First-principles data

Task: estimate the optPBE-vdW result for orthorhombic K₂LiSb [Cmcm, No. 63].
Answer: computed energy band gap 0.87 eV

Task: estimate the rVV10 result for CI4 [C2/c].
Answer: computed energy band gap 0.71 eV

Task: estimate the HSE12 result for body-centered tetragonal In (ε_[001] = +1%, uniaxial).
Answer: computed energy band gap 0.00 eV
In the lab, unstrained In (I4/mmm) shows a band gap of 0 eV (a metal, no gap).

Q: What does DFT-r2SCAN give for tetragonal Os₄IrCoSi₂ [P-4m2, No. 115] (cell parameters taken from Mo₄IrCoSi₂)?
A: The computed energy band gap is 0.00 eV.

Q: What does HISS give for Zr3Ni4Ge2Si2 [Immm]?
A: The computed energy band gap is 0.00 eV.

Q: What does DFT-PBEsol give for orthorhombic MgZn₂SSe₂ [Imm2, No. 44]?
A: The computed energy band gap is 1.69 eV.

Q: What does DFT-r2SCAN give for orthorhombic PtPdGe₂ [Pmn2₁, No. 31] (+1.5% (001) biaxial strain, out-of-plane dimension fixed)?
A: The computed energy band gap is 0.00 eV.

Task: estimate the rMS-RPBEl result for BaHgSi [P63/mmc].
Answer: computed energy band gap 0.00 eV

Q: What does DFT-HSE06 give for BaF2 [P4/nmm] (-1.5% uniaxial strain along [110])?
A: The computed energy band gap is 8.47 eV.
Experimentally, unstrained BaF2 (fluorite, Fm-3m) has a band gap of 10.59 eV (low temperature).

Task: estimate the HSEsol result for triclinic Cu₂In₂SSe₃ [P1, No. 1].
Answer: computed energy band gap 0.76 eV
Experimentally, CuInS0.5Se1.5 (alloy, I-42d) has a band gap of 1.0 eV (film, spray pyrolysis).

Q: What does DFT-HSE06 give for AgGaTe2 [I-42d] (+1.5% biaxial strain in the (001) plane, other dimensions held)?
A: The computed energy band gap is 1.09 eV.
Experiment gives unstrained AgGaTe2 (chalcopyrite, I-42d) a band gap of 1.32 eV (300 K).

Q: What does N12 give for orthorhombic Ga₆AlN₃As₄ [Imm2, No. 44]?
A: The computed energy band gap is 0.00 eV.

Q: What does DFT-HSE06 give for CrPt9Au2 [P4/mmm]?
A: The computed energy band gap is 0.00 eV.

Q: What does HSE06+D3(BJ) give for triclinic C₈H₅IN₂O₆ [P-1, No. 2]?
A: The computed energy band gap is 3.21 eV.

Q: What does DFT-r2SCAN give for Ti8SnGeN4O2 [Imm2] (-1.2% biaxial strain in the (001) plane)?
A: The computed energy band gap is 0.00 eV.

Q: What does DFT-HSE06 give for chalcopyrite ZnSiAs2 [I-42d]?
A: The computed energy band gap is 1.82 eV.
Experimentally, ZnSiAs2 (I-42d) has a band gap of 1.74 eV.

Q: What does DFT-PBEsol give for rhombohedral Ga₇P₂As₃Sb₂ [R3m, No. 160] (cell parameters taken from In₇P₂As₃Sb₂)?
A: The computed energy band gap is 0.00 eV.

Task: estimate the DFT-HSE06 result for rutile RuO₂ (applied [110]–[001] shear of +4.5%).
Answer: computed energy band gap 0.00 eV
When unstrained RuO2 (P42/mnm) is measured, the band gap is 0 eV (a metal, no gap).

Task: estimate the DFT-PBEsol result for hexagonal FeCoAl [P6₃/mmc, No. 194].
Answer: computed energy band gap 0.00 eV

Q: What does DFT-HSE06 give for cubic SrMoS₃ [Pm-3m, No. 221] (at a pressure of 4.5 GPa)?
A: The computed energy band gap is 0.00 eV.

Task: estimate the DFT-r2SCAN result for tetragonal ScO₂ [I4₁/amd, No. 141].
Answer: computed energy band gap 0.00 eV

Q: What does v2-sregTM give for orthorhombic Nb₃B₄ [Immm, No. 71] (+2.4% (010) biaxial strain, out-of-plane dimension fixed)?
A: The computed energy band gap is 0.00 eV.
Experiment gives unstrained Nb3B4 (Immm) a band gap of 0 eV (metallic, no gap).

Task: estimate the DFT (LDA) result for trigonal KNiGaF₆ [P312, No. 149] (120° spiral magnetic order).
Answer: computed energy band gap 1.42 eV

Q: What does HSEsol give for orthorhombic Cs₂MgCdAg₂S₄ [C222, No. 21]?
A: The computed energy band gap is 3.15 eV.